## monoclinic Ba2Ti6O11N2 (Cm, monoclinic)
HSE06 hybrid DFT results
theoretical E_g^dir: 3.13 eV
theoretical band gap in the presence of spin-orbit coupling: 3.08 eV

## monoclinic neodymium oxytungstate (Nd2WO6) (C2/c, monoclinic)
HSE06 hybrid DFT results
remark: 4f levels left out
theoretical E_g^dir: 4.27 eV
theoretical band gap in the presence of spin-orbit coupling: 4.10 eV
theoretical minimum vertical band gap in the presence of SOC: 4.21 eV

## monoclinic lithium yttrium actinium telluride Li2YAcTe4 (P2/m, monoclinic)
HSE06 hybrid DFT results
theoretical E_g^dir: 1.70 eV
theoretical band gap in the presence of spin-orbit coupling: 1.42 eV
theoretical minimum vertical band gap in the presence of SOC: 1.45 eV

## Ca5PbSe6 (C2/m)
HSE06 hybrid DFT results
theoretical E_g^dir: 3.48 eV
theoretical band gap in the presence of spin-orbit coupling: 3.07 eV
theoretical minimum vertical band gap in the presence of SOC: 3.28 eV

## orthorhombic Ag8SnSe6
HSE06 hybrid DFT results
theoretical E_g^dir: 0.83 eV
theoretical band gap in the presence of spin-orbit coupling: 0.80 eV
theoretical minimum vertical band gap in the presence of SOC: 0.80 eV
experiment: band gap 0.8 eV (powder, optical absorption), optical gap 0.83 eV (β', 295 K, absorption edge)

## rhombohedral gold ruthenium fluoride AuRuF6 (R-3, rhombohedral)
HSE06 hybrid DFT results
theoretical E_g^dir: 1.04 eV

## C4H5ON2Br (P-1)
HSE06 hybrid DFT results
theoretical E_g^dir: 5.05 eV
theoretical band gap in the presence of spin-orbit coupling: 5.05 eV

## trigonal lead europium sulfide Pb2EuS3 (P-3m1, trigonal)
HSE06 hybrid DFT results
theoretical E_g^dir: 1.02 eV

## orthorhombic sodium gold bismuth phosphide Na4Au2BiP (Amm2, orthorhombic)
HSE06 hybrid DFT results
theoretical E_g^dir: 0.73 eV
theoretical band gap in the presence of spin-orbit coupling: 0.48 eV
theoretical minimum vertical band gap in the presence of SOC: 0.48 eV

## trigonal strontium yttrium neptunium oxide SrYNpO6 (P-31c, trigonal)
HSE06 hybrid DFT results
theoretical E_g^dir: 3.24 eV
theoretical band gap in the presence of spin-orbit coupling: 2.88 eV
theoretical minimum vertical band gap in the presence of SOC: 2.89 eV

## monoclinic lanthanum bismuth sulfide LaBi3S6 (P21/m, monoclinic)
HSE06 hybrid DFT results
theoretical E_g^dir: 2.05 eV
theoretical band gap in the presence of spin-orbit coupling: 1.31 eV
theoretical minimum vertical band gap in the presence of SOC: 1.47 eV

## FrAsCl6 (C2/c)
HSE06 hybrid DFT results
theoretical E_g^dir: 2.53 eV
theoretical band gap in the presence of spin-orbit coupling: 2.52 eV
theoretical minimum vertical band gap in the presence of SOC: 2.52 eV

## monoclinic Ag2SiF8 (C2/m, monoclinic)
HSE06 hybrid DFT results
theoretical E_g^dir: 2.70 eV

## trigonal BaAlIO6 (P312, trigonal)
HSE06 hybrid DFT results
theoretical E_g^dir: 4.91 eV
theoretical band gap in the presence of spin-orbit coupling: 4.77 eV
theoretical minimum vertical band gap in the presence of SOC: 4.89 eV

## monoclinic lithium manganese bromide Li2Mn2Br7 (C2/m, monoclinic)
HSE06 hybrid DFT results
theoretical E_g^dir: 0.92 eV

## monoclinic rubidium uranium telluride Rb2UTe3 (C2/m, monoclinic)
HSE06 hybrid DFT results
theoretical E_g^dir: 2.01 eV